Relaxed structures from a DFT study of Ru on Sc's site in Sc2O3 (Ia-3)

They can include metastable forms and reference structures, such as a clean host or a free molecule. Learned potentials proposed many of the starting structures, and made any amorphous part.

A periodic cell (O96RuSc63, charge +1, atomic moments summing to 1.9 μB), relaxed in r2SCAN:
160
Lattice="-9.8336 -9.8336 0 -9.8336 0 -9.8336 0 -9.8336 -9.8336" pbc="T T T"
O -11.168 -11.08 -18.788
O -13.807 -13.349 -18.384
O -16.044 -15.689 -18.271
Sc -12.641 -14.746 -17.21
Sc -11.936 -9.841 -17.196
Sc -14.755 -12.294 -16.858
Sc -9.809 -7.376 -16.854
O -16.043 -13.812 -16.143
O -10.774 -11.231 -16.057
O -13.459 -10.773 -16.149
O -8.542 -8.904 -16.143
O -15.688 -18.272 -16.044
O -13.812 -16.143 -16.043
O -18.271 -16.044 -15.689
O -13.36 -13.463 -15.692
O -11.227 -8.547 -15.718
Sc -12.294 -16.858 -14.755
Sc -14.751 -14.751 -14.751
Sc -12.294 -11.947 -14.752
Sc -17.21 -12.642 -14.746
Sc -9.831 -9.84 -14.748
Sc -7.373 -7.731 -14.742
O -13.349 -18.384 -13.806
O -16.143 -16.043 -13.812
O -11.229 -13.465 -13.813
O -8.443 -11.126 -13.812
O -13.353 -8.547 -13.816
O -10.772 -16.15 -13.459
O -15.692 -13.361 -13.463
O -13.813 -11.23 -13.465
O -8.898 -8.444 -13.464
O -10.77 -6.312 -13.465
O -13.463 -15.693 -13.361
O -8.547 -13.817 -13.353
O -11.122 -10.774 -13.366
O -6.203 -8.897 -13.356
O -18.384 -13.807 -13.349
Sc -14.745 -17.21 -12.641
Sc -9.835 -12.295 -12.641
Sc -16.857 -14.756 -12.294
Sc -11.946 -14.752 -12.295
Sc -2.813 -9.859 -12.292
Sc -12.641 -9.835 -12.295
Sc -7.727 -9.835 -12.29
Sc -11.937 -4.925 -12.294
Sc -9.842 -17.197 -11.936
Sc -14.75 -12.295 -11.947
Sc -4.925 -12.294 -11.937
Sc -9.832 -7.378 -11.94
O -11.08 -18.788 -11.167
O -8.546 -15.719 -11.227
O -13.465 -13.814 -11.229
O -16.056 -10.774 -11.231
O -6.203 -10.769 -11.224
O -11.122 -8.895 -11.228
O -8.541 -5.856 -11.224
O -10.774 -13.366 -11.122
O -18.787 -11.169 -11.081
O -8.895 -11.229 -11.122
O -13.811 -8.444 -11.126
O -3.948 -8.44 -11.12
O -5.85 -6.314 -11.12
O -10.764 -3.525 -11.125
O -11.23 -16.058 -10.775
O -16.149 -13.459 -10.773
O -6.311 -13.465 -10.77
O -13.365 -11.123 -10.774
O -3.525 -11.125 -10.764
O -8.438 -8.545 -10.772
O -11.223 -6.204 -10.769
Sc -12.292 -2.813 -9.858
Sc -7.375 -16.854 -9.809
Sc -9.839 -14.748 -9.831
Sc -12.294 -12.642 -9.834
Sc -17.197 -11.936 -9.843
Sc -7.378 -11.94 -9.832
Sc -14.748 -9.832 -9.839
Sc -9.834 -9.834 -9.834
Sc -4.919 -9.836 -9.828
Sc -12.289 -7.728 -9.835
Sc -2.47 -7.731 -9.824
Sc -7.372 -7.026 -9.833
Sc -9.828 -4.919 -9.836
Sc -4.917 -4.917 -9.834
O -8.444 -13.464 -8.898
O -11.229 -11.122 -8.896
O -16.142 -8.542 -8.903
O -6.302 -8.545 -8.893
O -13.356 -6.203 -8.897
O -3.518 -6.208 -8.895
O -8.437 -3.61 -8.892
O -0.88 -8.498 -8.586
O -8.903 -16.143 -8.542
O -13.817 -13.354 -8.547
O -15.718 -11.228 -8.547
O -5.855 -11.224 -8.542
O -10.772 -8.439 -8.545
O -8.893 -6.302 -8.545
O -8.588 -0.879 -8.501
O -11.126 -13.812 -8.444
O -8.545 -10.773 -8.439
O -13.464 -8.899 -8.444
O -3.611 -8.893 -8.436
O -6.202 -5.854 -8.438
O -11.121 -3.948 -8.44
Sc -9.835 -12.29 -7.727
Sc -14.742 -7.373 -7.731
Sc -4.916 -7.373 -7.72
Sc -9.825 -2.471 -7.731
Sc -7.73 -14.742 -7.373
Sc -16.854 -9.809 -7.376
Sc -11.94 -9.832 -7.377
Sc -7.026 -9.833 -7.373
Sc -7.721 -4.916 -7.373
Sc -2.81 -4.912 -7.373
Sc -9.832 -7.373 -7.026
Sc -4.922 -2.457 -7.026
O -13.464 -10.771 -6.311
O -8.545 -8.894 -6.302
O -11.12 -5.85 -6.314
O -1.283 -5.861 -6.318
O -6.204 -3.974 -6.306
O -8.897 -13.356 -6.202
O -10.769 -11.223 -6.203
O -5.854 -8.438 -6.202
O -3.975 -6.307 -6.204
O -8.895 -3.518 -6.208
O -6.314 -11.12 -5.851
O -11.224 -8.541 -5.856
O -8.438 -6.202 -5.854
O -3.524 -3.625 -5.855
O -6.318 -1.284 -5.861
Sc -12.294 -11.937 -4.925
Sc -9.836 -9.828 -4.919
Sc -4.917 -9.834 -4.917
Sc -7.372 -7.721 -4.916
Sc -2.457 -7.026 -4.922
Sc -9.833 -4.917 -4.917
Sc -4.916 -4.916 -4.916
Sc 0 -4.917 -4.917
Sc -7.373 -2.81 -4.912
Sc -4.917 0 -4.917
O -6.307 -6.204 -3.975
O -1.396 -3.624 -3.978
O -8.44 -11.121 -3.95
O -8.893 -8.437 -3.61
O -5.855 -3.524 -3.624
O -3.978 -1.396 -3.623
O -11.125 -10.764 -3.524
O -6.208 -8.895 -3.518
O -3.624 -5.856 -3.524
Sc -9.858 -12.292 -2.813
Sc -4.912 -7.373 -2.81
Sc -7.731 -9.826 -2.471
Sc -7.025 -4.922 -2.457
O -3.623 -3.979 -1.396
O -5.86 -6.318 -1.283
O -8.499 -8.588 -0.879
Sc -4.917 -4.917 0
Ru 0 0 0

A periodic cell (O96RuSc63, charge +3, atomic moments summing to 2 μB), relaxed in r2SCAN:
160
Lattice="-9.8336 -9.8336 0 -9.8336 0 -9.8336 0 -9.8336 -9.8336" pbc="T T T"
O -11.142 -11.05 -18.871
O -13.807 -13.348 -18.388
O -16.044 -15.687 -18.271
Sc -12.642 -14.742 -17.207
Sc -11.95 -9.836 -17.174
Sc -14.763 -12.296 -16.861
Sc -9.791 -7.356 -16.837
O -13.457 -10.769 -16.153
O -16.043 -13.81 -16.141
O -10.78 -11.227 -16.089
O -8.539 -8.903 -16.143
O -15.686 -18.271 -16.045
O -13.809 -16.143 -16.042
O -18.272 -16.044 -15.686
O -13.362 -13.46 -15.694
O -11.23 -8.544 -15.74
Sc -12.297 -16.862 -14.761
Sc -14.754 -14.751 -14.751
Sc -12.299 -11.951 -14.75
Sc -17.208 -12.643 -14.744
Sc -9.828 -9.837 -14.746
Sc -7.369 -7.726 -14.733
O -13.346 -18.387 -13.805
O -16.142 -16.044 -13.807
O -11.234 -13.469 -13.813
O -8.447 -11.123 -13.815
O -13.354 -8.547 -13.818
O -10.769 -16.155 -13.455
O -15.694 -13.362 -13.46
O -13.813 -11.233 -13.467
O -8.9 -8.446 -13.468
O -10.772 -6.314 -13.466
O -13.46 -15.694 -13.36
O -8.549 -13.819 -13.352
O -11.123 -10.777 -13.376
O -6.2 -8.897 -13.353
O -18.389 -13.805 -13.346
Sc -14.745 -17.208 -12.64
Sc -9.834 -12.295 -12.64
Sc -16.862 -14.76 -12.296
Sc -11.951 -14.749 -12.297
Sc -2.83 -9.876 -12.31
Sc -12.639 -9.833 -12.297
Sc -7.726 -9.835 -12.29
Sc -11.94 -4.934 -12.302
Sc -14.749 -12.299 -11.952
Sc -9.845 -17.178 -11.945
Sc -4.935 -12.301 -11.94
Sc -9.832 -7.378 -11.942
O -8.545 -15.747 -11.229
O -13.467 -13.815 -11.232
O -16.083 -10.78 -11.229
O -6.198 -10.767 -11.221
O -11.122 -8.895 -11.231
O -8.545 -5.852 -11.22
O -11.06 -18.858 -11.132
O -10.775 -13.373 -11.122
O -8.895 -11.232 -11.122
O -18.858 -11.14 -11.057
O -13.815 -8.447 -11.123
O -3.926 -8.439 -11.121
O -5.848 -6.315 -11.117
O -10.764 -3.524 -11.128
O -11.23 -16.083 -10.78
O -16.152 -13.457 -10.771
O -6.316 -13.466 -10.772
O -13.374 -11.124 -10.775
O -3.522 -11.128 -10.761
O -8.436 -8.546 -10.771
O -11.223 -6.198 -10.767
Sc -12.312 -2.835 -9.877
Sc -7.357 -16.832 -9.79
Sc -9.84 -14.746 -9.827
Sc -12.295 -12.64 -9.832
Sc -17.177 -11.948 -9.842
Sc -7.38 -11.942 -9.829
Sc -14.745 -9.83 -9.84
Sc -9.834 -9.833 -9.833
Sc -4.923 -9.837 -9.826
Sc -12.289 -7.725 -9.838
Sc -2.492 -7.718 -9.824
Sc -7.373 -7.027 -9.835
Sc -9.828 -4.92 -9.839
Sc -4.918 -4.916 -9.833
O -8.446 -13.469 -8.899
O -11.233 -11.12 -8.895
O -16.147 -8.539 -8.905
O -6.295 -8.543 -8.891
O -13.353 -6.2 -8.895
O -3.517 -6.21 -8.896
O -8.439 -3.584 -8.886
O -0.811 -8.526 -8.609
O -8.905 -16.142 -8.539
O -13.82 -13.352 -8.549
O -15.743 -11.228 -8.545
O -5.854 -11.22 -8.543
O -10.774 -8.435 -8.544
O -8.894 -6.293 -8.544
O -8.608 -0.809 -8.534
O -11.124 -13.815 -8.446
O -8.547 -10.772 -8.436
O -13.47 -8.9 -8.446
O -3.586 -8.886 -8.437
O -6.202 -5.852 -8.435
O -11.123 -3.92 -8.437
Sc -9.837 -12.289 -7.725
Sc -14.734 -7.365 -7.726
Sc -4.92 -7.367 -7.714
Sc -9.823 -2.489 -7.721
Sc -7.728 -14.733 -7.365
Sc -16.838 -9.79 -7.356
Sc -11.943 -9.832 -7.377
Sc -7.03 -9.834 -7.37
Sc -7.718 -4.917 -7.369
Sc -2.807 -4.907 -7.37
Sc -9.835 -7.371 -7.027
Sc -4.924 -2.459 -7.026
O -13.468 -10.77 -6.313
O -8.546 -8.89 -6.291
O -1.28 -5.861 -6.32
O -11.12 -5.848 -6.314
O -6.209 -3.973 -6.306
O -8.897 -13.353 -6.2
O -10.769 -11.221 -6.199
O -5.856 -8.434 -6.199
O -3.975 -6.304 -6.206
O -8.9 -3.512 -6.211
O -11.222 -8.544 -5.851
O -8.435 -6.198 -5.853
O -3.526 -3.623 -5.859
O -6.322 -1.279 -5.861
O -6.315 -11.12 -5.848
Sc -12.3 -11.941 -4.934
Sc -9.84 -9.83 -4.921
Sc -4.918 -9.833 -4.916
Sc -7.37 -7.716 -4.916
Sc -2.461 -7.024 -4.922
Sc -9.834 -4.917 -4.916
Sc -4.915 -4.915 -4.916
Sc -0.001 -4.916 -4.916
Sc -7.372 -2.805 -4.906
Sc -4.918 0 -4.916
O -6.306 -6.207 -3.972
O -1.397 -3.622 -3.98
O -8.439 -11.122 -3.926
O -8.889 -8.439 -3.577
O -5.86 -3.524 -3.624
O -3.983 -1.396 -3.621
O -11.13 -10.763 -3.523
O -6.212 -8.898 -3.513
O -3.626 -5.857 -3.525
Sc -9.877 -12.311 -2.829
Sc -4.906 -7.371 -2.805
Sc -7.719 -9.831 -2.492
Sc -7.027 -4.924 -2.46
O -3.624 -3.98 -1.395
O -5.862 -6.319 -1.278
O -8.527 -8.617 -0.795
Sc -4.917 -4.916 0
Ru -0.001 0 0

A periodic cell (O96RuSc63, charge -3, atomic moments summing to 1.9 μB), relaxed in r2SCAN:
160
Lattice="-9.8336 -9.8336 0 -9.8336 0 -9.8336 0 -9.8336 -9.8336" pbc="T T T"
O -11.375 -11.19 -18.582
O -13.827 -13.362 -18.372
O -16.044 -15.677 -18.244
Sc -12.644 -14.744 -17.214
Sc -11.942 -9.821 -17.231
Sc -14.732 -12.277 -16.859
Sc -9.793 -7.405 -16.882
O -16.02 -13.792 -16.134
O -13.454 -10.767 -16.138
O -8.525 -8.894 -16.083
O -15.683 -18.246 -16.023
O -13.801 -16.13 -16.027
O -10.751 -11.214 -15.994
O -18.252 -16.018 -15.658
O -13.342 -13.451 -15.685
O -11.202 -8.537 -15.63
Sc -14.765 -19.661 -14.764
Sc -17.212 -12.647 -14.763
Sc -12.274 -11.926 -14.751
Sc -12.271 -16.847 -14.724
Sc -14.738 -14.74 -14.745
Sc -9.829 -14.748 -14.745
Sc -9.831 -9.82 -14.742
Sc -7.372 -7.712 -14.742
O -13.375 -18.366 -13.834
O -16.132 -16.019 -13.804
O -11.216 -13.446 -13.814
O -8.428 -11.117 -13.796
O -13.355 -8.536 -13.813
O -10.752 -16.123 -13.457
O -15.685 -13.341 -13.459
O -13.804 -11.22 -13.466
O -10.777 -6.302 -13.456
O -18.377 -13.817 -13.367
O -8.543 -13.806 -13.358
O -6.211 -8.887 -13.354
O -8.89 -8.424 -13.438
O -13.452 -15.677 -13.346
O -11.117 -10.765 -13.333
Sc -14.75 -17.203 -12.646
Sc -9.829 -12.286 -12.642
Sc -11.914 -14.752 -12.282
Sc -16.857 -14.722 -12.284
Sc -12.646 -9.824 -12.298
Sc -7.728 -9.822 -12.289
Sc -2.807 -9.811 -12.298
Sc -11.959 -4.901 -12.295
Sc -9.741 -17.26 -11.904
Sc -14.736 -12.287 -11.933
Sc -4.918 -12.29 -11.948
Sc -9.839 -7.36 -11.94
O -11.221 -18.578 -11.395
O -8.541 -15.611 -11.169
O -13.454 -13.807 -11.224
O -18.588 -11.326 -11.23
O -15.974 -10.776 -11.248
O -6.215 -10.769 -11.239
O -11.123 -8.882 -11.231
O -8.548 -5.85 -11.238
O -10.776 -13.311 -11.119
O -8.9 -11.208 -11.121
O -13.805 -8.428 -11.133
O -4.043 -8.449 -11.136
O -5.863 -6.298 -11.126
O -10.789 -3.516 -11.131
O -11.245 -15.962 -10.756
O -16.134 -13.455 -10.767
O -6.315 -13.442 -10.768
O -13.331 -11.109 -10.776
O -3.534 -11.12 -10.793
O -8.446 -8.533 -10.767
O -11.24 -6.2 -10.782
Sc -2.414 -7.723 -9.89
Ru -9.511 -18.952 -9.759
Sc -4.941 -14.759 -9.835
Sc -14.752 -14.741 -9.835
Sc -9.845 -14.732 -9.822
Sc -12.297 -12.632 -9.833
Sc -17.251 -11.906 -9.836
Sc -7.377 -11.922 -9.836
Sc -14.762 -9.816 -9.843
Sc -9.838 -9.819 -9.837
Sc -4.909 -9.828 -9.845
Sc -12.301 -7.717 -9.84
Sc -7.38 -7.009 -9.838
Sc -9.847 -4.898 -9.844
Sc -12.29 -2.781 -9.814
Sc -7.493 -16.904 -9.749
O -8.438 -13.407 -8.89
O -11.228 -11.101 -8.905
O -16.085 -8.527 -8.875
O -6.331 -8.539 -8.914
O -13.36 -6.202 -8.894
O -3.543 -6.2 -8.911
O -8.453 -3.65 -8.923
O -15.649 -11.198 -8.554
O -10.774 -8.425 -8.556
O -8.908 -6.312 -8.557
O -8.944 -15.992 -8.458
O -13.82 -13.352 -8.547
O -5.862 -11.225 -8.547
O -3.677 -8.911 -8.451
O -11.131 -4.023 -8.461
O -11.139 -13.771 -8.425
O -8.55 -10.745 -8.448
O -13.446 -8.882 -8.445
O -1.131 -8.278 -8.431
O -6.22 -5.847 -8.448
O -8.481 -1.055 -8.335
Sc -4.912 -7.376 -7.757
Sc -9.862 -2.405 -7.755
Sc -9.837 -12.274 -7.732
Sc -14.754 -7.365 -7.722
Sc -7.729 -14.718 -7.371
Sc -16.895 -9.807 -7.42
Sc -11.949 -9.823 -7.384
Sc -7.02 -9.823 -7.385
Sc -7.749 -4.898 -7.392
Sc -2.811 -4.931 -7.385
Sc -9.839 -7.364 -7.031
Sc -4.934 -2.442 -7.035
O -8.554 -8.889 -6.353
O -13.469 -10.764 -6.322
O -11.123 -5.848 -6.307
O -1.296 -5.838 -6.299
O -6.218 -3.975 -6.322
O -8.902 -13.343 -6.21
O -10.798 -11.227 -6.226
O -5.856 -8.437 -6.235
O -3.987 -6.316 -6.215
O -8.908 -3.525 -6.213
O -6.303 -11.115 -5.863
O -11.243 -8.534 -5.877
O -8.443 -6.202 -5.872
O -3.54 -3.631 -5.863
O -6.314 -1.283 -5.857
Sc -12.304 -11.942 -4.921
Sc -9.851 -9.831 -4.93
Sc -4.899 -9.819 -4.939
Sc -7.389 -7.738 -4.934
Sc -2.45 -7.019 -4.925
Sc -4.933 -4.922 -4.924
Sc -0.007 -4.917 -4.923
Sc -7.387 -2.805 -4.934
O -8.481 -11.148 -4.088
O -6.334 -6.211 -3.984
O -1.413 -3.635 -3.991
O -8.914 -8.462 -3.715
O -4 -1.4 -3.652
O -6.186 -8.912 -3.594
O -5.862 -3.528 -3.635
O -11.138 -10.778 -3.544
O -3.644 -5.855 -3.531
Sc -9.827 -12.268 -2.802
Sc -4.958 -7.377 -2.804
Sc -7.678 -9.913 -2.525
Sc -7.026 -4.927 -2.427
O -3.648 -3.98 -1.402
O -7.996 -8.433 -1.284
O -5.83 -6.276 -1.297

A periodic cell (O96RuSc63, charge -2, atomic moments summing to 1 μB), relaxed in r2SCAN:
160
Lattice="-9.8336 -9.8336 0 -9.8336 0 -9.8336 0 -9.8336 -9.8336" pbc="T T T"
O -11.315 -11.129 -18.652
O -13.813 -13.353 -18.384
O -16.027 -15.688 -18.266
Sc -12.639 -14.736 -17.216
Sc -11.919 -9.773 -17.24
Sc -14.729 -12.275 -16.861
Sc -9.836 -7.371 -16.846
O -16.024 -13.802 -16.147
O -13.448 -10.753 -16.138
O -8.532 -8.89 -16.127
O -15.678 -18.263 -16.03
O -13.802 -16.132 -16.034
O -10.751 -11.208 -16.025
O -18.255 -16.02 -15.675
O -13.344 -13.449 -15.688
O -11.197 -8.537 -15.599
Sc -17.214 -12.647 -14.76
Sc -12.274 -11.919 -14.764
Sc -7.367 -7.717 -14.75
Sc -12.283 -16.857 -14.739
Sc -14.746 -14.741 -14.75
Sc -9.822 -9.83 -14.749
O -13.355 -18.38 -13.815
O -16.135 -16.027 -13.807
O -11.223 -13.456 -13.814
O -8.428 -11.126 -13.796
O -13.366 -8.542 -13.807
O -10.76 -16.148 -13.457
O -15.683 -13.344 -13.459
O -13.801 -11.225 -13.461
O -13.453 -15.683 -13.355
O -18.371 -13.83 -13.38
O -8.543 -13.819 -13.357
O -6.205 -8.894 -13.357
O -8.881 -8.432 -13.45
O -10.77 -6.309 -13.449
O -11.113 -10.772 -13.341
Sc -14.747 -17.21 -12.647
Sc -9.83 -12.296 -12.645
Sc -11.922 -14.756 -12.289
Sc -16.857 -14.728 -12.285
Sc -12.64 -9.83 -12.294
Sc -7.725 -9.832 -12.29
Sc -2.797 -9.838 -12.27
Sc -11.951 -4.916 -12.292
Sc -9.826 -17.263 -11.908
Sc -14.741 -12.281 -11.93
Sc -4.923 -12.3 -11.948
Sc -9.83 -7.368 -11.937
O -11.177 -18.663 -11.271
O -18.504 -11.476 -11.271
O -8.543 -15.684 -11.212
O -13.448 -13.814 -11.227
O -6.221 -10.787 -11.235
O -15.978 -10.746 -11.222
O -11.116 -8.893 -11.227
O -8.545 -5.85 -11.229
O -10.76 -13.352 -11.12
O -8.903 -11.224 -11.119
O -4.03 -8.463 -11.138
O -13.797 -8.432 -11.119
O -5.859 -6.307 -11.125
O -10.788 -3.532 -11.133
O -11.229 -16.017 -10.769
O -16.113 -13.463 -10.767
O -6.317 -13.467 -10.772
O -13.326 -11.121 -10.771
O -3.547 -11.13 -10.78
O -8.441 -8.543 -10.768
O -11.227 -6.207 -10.771
Sc -7.397 -16.892 -9.829
Sc -9.832 -14.769 -9.83
Sc -12.287 -12.654 -9.833
Sc -17.212 -11.938 -9.829
Sc -7.382 -11.947 -9.835
Sc -14.738 -9.834 -9.826
Sc -9.833 -9.834 -9.833
Sc -4.93 -9.835 -9.841
Ru -0.008 -9.817 -9.811
Sc -12.285 -7.722 -9.832
Sc -2.459 -7.726 -9.844
Sc -7.381 -7.013 -9.833
Sc -9.836 -4.898 -9.836
Sc -4.918 -4.916 -9.833
Sc -12.274 -2.779 -9.836
O -8.441 -13.46 -8.894
O -11.226 -11.125 -8.898
O -16.119 -8.539 -8.888
O -6.342 -8.546 -8.896
O -13.351 -6.202 -8.895
O -3.56 -6.203 -8.902
O -8.439 -3.648 -8.9
O -8.877 -16.132 -8.531
O -13.809 -13.36 -8.541
O -15.642 -11.208 -8.531
O -5.871 -11.237 -8.548
O -10.765 -8.444 -8.546
O -8.908 -6.315 -8.547
O -11.125 -3.985 -8.454
O -11.122 -13.818 -8.437
O -8.551 -10.775 -8.44
O -13.446 -8.883 -8.432
O -3.692 -8.924 -8.448
O -1.186 -8.158 -8.382
O -6.221 -5.853 -8.44
O -8.492 -1.004 -8.393
Sc -9.843 -2.403 -7.758
Sc -9.837 -12.299 -7.728
Sc -14.744 -7.37 -7.719
Sc -4.927 -7.386 -7.738
Sc -7.714 -14.751 -7.375
Sc -16.872 -9.829 -7.397
Sc -11.941 -9.837 -7.376
Sc -7.027 -9.837 -7.373
Sc -7.746 -4.91 -7.379
Sc -2.81 -4.942 -7.382
Sc -9.837 -7.372 -7.022
Sc -4.92 -2.458 -7.02
O -13.461 -10.774 -6.31
O -8.553 -8.896 -6.324
O -11.124 -5.85 -6.31
O -1.294 -5.833 -6.281
O -6.213 -3.985 -6.312
O -8.895 -13.357 -6.217
O -10.784 -11.236 -6.215
O -5.866 -8.442 -6.206
O -3.982 -6.325 -6.209
O -8.907 -3.52 -6.21
O -6.299 -11.125 -5.86
O -11.238 -8.543 -5.869
O -8.443 -6.211 -5.854
O -3.531 -3.641 -5.86
O -6.312 -1.288 -5.852
Sc -12.298 -11.951 -4.915
Sc -9.843 -9.838 -4.917
Sc -4.915 -9.833 -4.917
Sc -7.391 -7.747 -4.905
Sc -2.45 -7.02 -4.907
Sc -9.833 -4.917 -4.917
Sc -4.92 -4.927 -4.917
Sc 0.001 -4.916 -4.915
Sc -7.384 -2.811 -4.927
Sc -4.917 -0.001 -4.917
O -8.465 -11.129 -4.062
O -6.322 -6.217 -3.979
O -1.41 -3.645 -3.99
O -8.914 -8.458 -3.641
O -5.864 -3.537 -3.633
O -3.988 -1.405 -3.637
O -11.133 -10.778 -3.536
O -6.216 -8.912 -3.529
O -3.641 -5.864 -3.519
Sc -9.827 -12.294 -2.817
Sc -4.936 -7.391 -2.806
Sc -7.029 -4.932 -2.45
Sc -7.746 -9.888 -2.432
O -3.64 -3.982 -1.4
O -5.855 -6.317 -1.283
O -8.358 -8.543 -1.012
Sc -4.918 -4.918 0

A periodic cell (O96RuSc63, atomic moments summing to 1 μB), relaxed in r2SCAN with forces of up to 0.12 eV/Å left:
160
Lattice="-9.8336 -9.8336 0 -9.8336 0 -9.8336 0 -9.8336 -9.8336" pbc="T T T"
O -11.204 -11.091 -18.759
O -13.807 -13.349 -18.383
O -16.039 -15.69 -18.272
Sc -12.641 -14.745 -17.213
Sc -11.926 -9.82 -17.215
Sc -14.751 -12.287 -16.859
Sc -9.829 -7.38 -16.86
O -16.04 -13.81 -16.146
O -10.765 -11.225 -16.053
O -13.457 -10.769 -16.148
O -8.54 -8.899 -16.144
O -15.688 -18.272 -16.043
O -13.809 -16.141 -16.042
O -18.268 -16.038 -15.687
O -13.357 -13.46 -15.694
O -11.222 -8.545 -15.684
Sc -12.291 -16.857 -14.754
Sc -14.75 -14.749 -14.752
Sc -12.29 -11.939 -14.759
Sc -9.83 -9.83 -14.751
Sc -17.211 -12.643 -14.75
Sc -7.375 -7.726 -14.748
O -13.349 -18.382 -13.809
O -16.139 -16.041 -13.811
O -11.227 -13.463 -13.814
O -8.442 -11.126 -13.811
O -13.357 -8.546 -13.814
O -10.77 -16.151 -13.456
O -15.688 -13.357 -13.463
O -13.809 -11.23 -13.466
O -8.893 -8.441 -13.459
O -10.772 -6.31 -13.461
O -13.458 -15.691 -13.36
O -18.379 -13.812 -13.355
O -8.547 -13.816 -13.355
O -11.12 -10.774 -13.365
O -6.204 -8.896 -13.357
Sc -14.745 -17.212 -12.641
Sc -9.835 -12.294 -12.643
Sc -16.855 -14.751 -12.293
Sc -11.941 -14.752 -12.292
Sc -12.642 -9.835 -12.297
Sc -7.727 -9.835 -12.291
Sc -2.806 -9.847 -12.285
Sc -11.938 -4.919 -12.292
Sc -9.844 -17.221 -11.922
Sc -14.748 -12.292 -11.944
Sc -4.922 -12.294 -11.94
Sc -9.833 -7.375 -11.941
O -11.111 -18.754 -11.188
O -8.546 -15.711 -11.228
O -13.46 -13.813 -11.227
O -16.03 -10.769 -11.232
O -6.207 -10.772 -11.226
O -11.121 -8.897 -11.229
O -8.543 -5.854 -11.225
O -10.769 -13.363 -11.121
O -18.712 -11.245 -11.129
O -8.897 -11.228 -11.122
O -13.809 -8.444 -11.123
O -3.967 -8.446 -11.124
O -5.853 -6.313 -11.122
O -10.774 -3.525 -11.124
O -11.23 -16.047 -10.774
O -16.143 -13.46 -10.774
O -6.313 -13.464 -10.771
O -13.353 -11.124 -10.775
O -3.529 -11.125 -10.769
O -8.44 -8.545 -10.772
O -11.224 -6.205 -10.77
Sc -7.383 -16.863 -9.819
Sc -9.832 -14.757 -9.831
Sc -12.291 -12.645 -9.834
Sc -17.213 -11.93 -9.85
Sc -7.377 -11.94 -9.831
Sc -14.747 -9.839 -9.834
Sc -9.833 -9.834 -9.834
Sc -4.92 -9.828 -9.833
Sc -12.29 -7.727 -9.836
Sc -2.457 -7.736 -9.817
Sc -7.375 -7.023 -9.835
Sc -9.833 -4.911 -9.837
Sc -4.917 -4.917 -9.834
Sc -12.285 -2.803 -9.848
O -8.443 -13.462 -8.898
O -11.227 -11.122 -8.896
O -16.138 -8.541 -8.898
O -6.314 -8.543 -8.893
O -13.354 -6.203 -8.897
O -3.525 -6.206 -8.893
O -8.437 -3.622 -8.894
O -8.894 -16.143 -8.543
O -13.814 -13.355 -8.546
O -15.699 -11.223 -8.544
O -5.858 -11.223 -8.545
O -10.77 -8.439 -8.545
O -0.957 -8.423 -8.537
O -8.898 -6.305 -8.546
O -8.558 -0.911 -8.479
O -11.124 -13.813 -8.443
O -8.546 -10.77 -8.439
O -13.46 -8.895 -8.442
O -3.636 -8.9 -8.435
O -6.207 -5.854 -8.441
O -11.12 -3.955 -8.441
Sc -9.834 -12.293 -7.728
Sc -14.745 -7.373 -7.728
Sc -4.918 -7.375 -7.724
Sc -9.821 -2.446 -7.745
Sc -7.729 -14.749 -7.376
Sc -16.861 -9.821 -7.383
Sc -11.94 -9.833 -7.376
Sc -7.025 -9.832 -7.371
Sc -7.726 -4.916 -7.376
Sc -2.812 -4.916 -7.374
Sc -9.832 -7.374 -7.025
Sc -4.922 -2.455 -7.027
O -13.463 -10.771 -6.311
O -8.548 -8.893 -6.303
O -11.12 -5.851 -6.313
O -1.289 -5.855 -6.313
O -6.209 -3.976 -6.308
O -8.895 -13.357 -6.207
O -10.774 -11.226 -6.209
O -5.857 -8.437 -6.201
O -3.979 -6.31 -6.204
O -8.898 -3.517 -6.212
O -6.31 -11.121 -5.854
O -11.225 -8.542 -5.856
O -8.44 -6.205 -5.853
O -3.528 -3.626 -5.856
O -6.318 -1.285 -5.859
Sc -12.292 -11.942 -4.92
Sc -9.837 -9.838 -4.917
Sc -4.917 -9.834 -4.917
Sc -7.377 -7.729 -4.908
Sc -2.456 -7.024 -4.918
Sc -9.833 -4.917 -4.917
Sc -4.917 -4.918 -4.916
Sc 0 -4.917 -4.917
Sc -7.376 -2.811 -4.914
Sc -4.917 0 -4.917
O -8.445 -11.123 -3.984
O -6.31 -6.208 -3.974
O -1.398 -3.629 -3.98
O -8.901 -8.444 -3.615
O -5.858 -3.526 -3.626
O -3.979 -1.396 -3.626
O -11.127 -10.769 -3.525
O -6.211 -8.899 -3.519
O -3.628 -5.857 -3.523
Sc -9.837 -12.287 -2.806
Sc -4.916 -7.38 -2.809
Sc -7.742 -9.85 -2.451
Sc -7.026 -4.923 -2.455
O -3.628 -3.978 -1.395
O -5.86 -6.318 -1.284
O -8.462 -8.576 -0.909
Ru -9.833 -9.832 -0.001
Sc -4.917 -4.917 0
